First-principles data

crystal & symmetry & system & expt. & theory & remark & result \\
\hline
PbLa3As3S & P-6m2 & - & - & RPBE & doubtful: it includes the strain energy of another functional's geometry & formation energy from the elements -1.1 eV per atom \\
ordered MgGe0.5Si0.5O3 & Cc & - & - & DFT-PBEsol & - & theoretical smallest direct gap 3.429 eV \\
perovskite-type Mn4C & - & (111) in-plane biaxial strain of -2% & - & DFT-PBE & doubtful & electronic DOS in a window of about ±0.2 eV centered on the Fermi energy 0.781 states/eV per atom; spin polarization near E_F 44.47 %; maximum site-projected spin moment 3.197 Bohr magnetons; energy difference ΔE with respect to the unstrained lattice 11.22 meV atom⁻¹; mean biaxial stress (tension positive) -8.754 GPa \\
B2NP & Amm2 & under 1 GPa & - & HSE06@PBE & doubtful: the k-points may have missed a band edge, or a crossing of bands & theoretical energy band gap 1.8 eV \\
Ba2BiTaO6 & R-3 & +2% biaxial strain in the (0001) plane, other dimensions held & - & revTPSS & - & energy difference ΔE with respect to the unstrained lattice 11.49 meV atom⁻¹; mean biaxial stress (tension positive) 5.776 GPa \\
hexagonal lithium phosphide & P63/mmc & - & volume = 14.63 Å³/atom (167 K, diffraction) & DFT-PBEsol & - & average volume per atom 15 A^3/atom \\
Pd5B & I4/mmm & +1.2% uniaxial strain along [110] & - & DFT-PBE & - & mean ε_trans -0.377 % \\
Mo2WNbS8 & P3m1 & - & - & DFT-PBE & doubtful: it includes the strain energy of another functional's geometry & formation energy from the elements -0.9 eV per atom \\